DFT results

Rh₂FeW (I4/mmm) / DFT-r2SCAN / imaginary part of the interband dielectric function at 3 eV 28 / imaginary part of the interband dielectric function at 5 eV 9.9
Ga₄Cr₂Sc (I4/mmm) / DFT-r2SCAN / Sc 3d projected DOS at the Fermi level (states/eV per Sc atom) 0.69 / Cr 3d projected DOS at the Fermi level (states/eV per Cr atom) 0.37 / Ga 4s projected DOS at the Fermi level (states/eV per Ga atom) 0.043 / Ga 4p projected DOS at the Fermi level (states/eV per Ga atom) 0.14
Ga₂CoLa₅ (Pbam) / DFT-r2SCAN / ρ × λ (worst axis) 40.1 ×10⁻¹⁶ Ω m²
C₃H₁₂N₁₂O₃ (P1̄) / r²SCAN+rVV10 / computed E_gap 3.52 eV
In₂Ba₂Si₃O₁₀S (Pca2₁) / DFT-r2SCAN / S-site V_zz -8.60 ×10²¹ V/m² / sulfur electric field gradient (EFG) asymmetry parameter 0.80 / S quadrupolar coupling magnitude 14.4 MHz / highest NQR transition frequency for S 7.95 MHz
VSr₂O₄ (P2₁/c) / DFT-HSE06 / computed E_g^dir 2.82 eV [lab value: VSr2O4 (I4/mmm): band gap = 0.2 eV (film, optical conductivity)]
USF (P4/nmm) / DFT-HSE06 / computed E_gap 0.00 eV
NdSb (P4/mmm) / r²SCAN+rVV10 / Sb-site V_zz 27.8 ×10²¹ V/m² / antimony electric field gradient (EFG) asymmetry parameter 0.00 / Sb quadrupolar coupling magnitude 365 MHz / highest NQR transition frequency for Sb 109 MHz
LiVO(PO₄)·2H₂O (Cmce) / r²SCAN+U / formation energy -1.93 eV per atom
CaZn2(O2)(PO4)2 (C2/c) / DFT-r2SCAN / Pugh's ductility index (B/G) 2.96 / v_l 4.86 km/s / transverse acoustic velocity 2.34 km/s / average sound speed v_avg 2.63 km/s / Debye temperature (Θ_D) 329 K / lower limit of lattice thermal conductivity 0.93 W/(m·K)
BaMg3Cu (Pm-3m) / DFT-r2SCAN / bare intraband plasma frequency ħω_p 3.14 eV / lowest bulk plasmon energy 9.73 eV / −Re(ε)/Im(ε) at a wavelength of 633 nm 0.02 / fraction of incident sunlight absorbed by an opaque specimen 46 % / daylight transmittance of a 10 nm film 24 % / average interband dielectric loss factor ε″ over the 800–2500 nm band 20
TmSbO₄ (P2₁/c) / r²SCAN shifted to the HSE06 gap (remark: 4f levels left out) / direct absorption edge (α = 1 μm⁻¹) 4.49 eV / computed onset energy in excess of the band gap E_g 0.16 eV / direct absorption edge (α = 10 μm⁻¹) 5.21 eV / direct-transition absorption coefficient α(589 nm) 0.00 per μm / ideal solar conversion efficiency of a 0.5 micron thick PV cell without phonon-assisted absorption 0.0 %
AuNa₆F₁₂ (P1̄) / DFT-r2SCAN / magnetic moment 0.05 μB/atom
CuLi₃P₃ (C2/m) / DFT-r2SCAN / lightness (L*) 59 / CIELAB red-green coordinate a* -3 / b* -1 / chroma in the CIE L*a*b* colour space 3
AlAu₄Ag₂Sr₂ (I4/mmm) / DFT-r2SCAN / theoretical density 9.93 g/cc
NiSiO₃ (C2/c) / r²SCAN+U / stiffness matrix element C11 205 GPa / stiffness matrix element C12 102 GPa / stiffness matrix element C13 113 GPa / stiffness matrix element C22 176 GPa / stiffness matrix element C23 67.7 GPa / stiffness matrix element C33 201 GPa
ZrInTe₂ (P3̄m1) / r²SCAN+rVV10 / position of the reflectivity dip 510 nm / dip reflectivity R_dip 26 %
NiAs-type CrTe (P63/mmc) / DFT-r2SCAN / bare intraband plasma frequency ħω_p 3.10 eV / minimum Drude plasma frequency over polarization directions 2.62 eV / lowest bulk plasmon energy 18.28 eV / fraction of incident sunlight absorbed by an opaque specimen 56 % / daylight transmittance of a 10 nm film 67 % / bandwidth of hyperbolic dispersion 0.00 eV
In₂Ni₄Ca (I4/mcm) / DFT-r2SCAN / reflectance (λ = 450 nm) 43 % / reflectance (λ = 550 nm) 52 % / reflectance (λ = 633 nm) 53 % / reflectance (λ = 650 nm) 54 %
Gd₂CBr₂ (P3̄m1) / r²SCAN+rVV10 / electron band mass 0.37 mₑ
Nb6VW5 (Immm) / DFT-r2SCAN / Nb 4d projected DOS at the Fermi level (states/eV per Nb atom) 0.51 / V 3d projected DOS at the Fermi level (states/eV per V atom) 1.01 / W 5d projected DOS at the Fermi level (states/eV per W atom) 0.55
TlHf₂C MAX phase / DFT-r2SCAN / bare intraband plasma frequency ħω_p 4.20 eV / minimum Drude plasma frequency over polarization directions 1.94 eV / lowest bulk plasmon energy 14.89 eV / fraction of incident sunlight absorbed by an opaque specimen 46 % / daylight transmittance of a 10 nm film 24 % / bandwidth of hyperbolic dispersion 0.00 eV
Pd₃K₂S₄ (Fddd) / DFT-r2SCAN / bulk elastic modulus 28 GPa
NiBi₂O₆ (Pnnm) / r²SCAN+U / Ni quadrupolar coupling magnitude 7.98 MHz / highest NQR transition frequency for Ni 4.16 MHz